{"compound": "HfZrI4Cl4", "space_group": "P2, #3", "method": "GLLB-SC", "remark": "doubtful", "CBM effective mass [m₀]": 1.86}
{"compound": "Hf3SiO8", "space_group": "Fmm2, #42", "system": "at the lattice parameters of Hf3TiO8", "method": "DFT (PBEsol)", "remark": "doubtful", "CBM effective mass [m₀]": 1.37}
{"compound": "TaNbO5", "space_group": "Pm", "system": "-0.75% uniaxial strain along [100]", "method": "GLLB-SC", "remark": "doubtful", "CBM effective mass [m₀]": 0.73}
{"compound": "defect chalcopyrite cadmium selenogallate", "method": "DFT (PBE)", "CBM effective mass [m₀]": 0.14, "expt.": "electron mass 0.14 m_e (single crystal, 13 K, analysis of measured exciton spectra)"}
{"compound": "MgCdZn2Te4", "space_group": "Pm, #6", "method": "DFT (PBEsol)", "CBM effective mass [m₀]": 0.09}
{"compound": "Pb2SnHfO6", "space_group": "R3m, #160", "system": "under uniaxial strain of -4.5% in the [11-20] direction, other dimensions fixed", "method": "DFT (PBE)", "CBM effective mass [m₀]": 0.34}
{"compound": "Pb7Bi4Se13", "space_group": "C2/m", "method": "DFT-LDA", "CBM effective mass [m₀]": 0.12}
{"compound": "Mo4SSe7", "space_group": "Pm", "system": "-2% uniaxial strain along [100]", "method": "GFN1-xTB (tight binding)", "remark": "doubtful: it relaxed to a cell whose proportions differ from the given one's by over 8%", "CBM effective mass [m₀]": 1.07}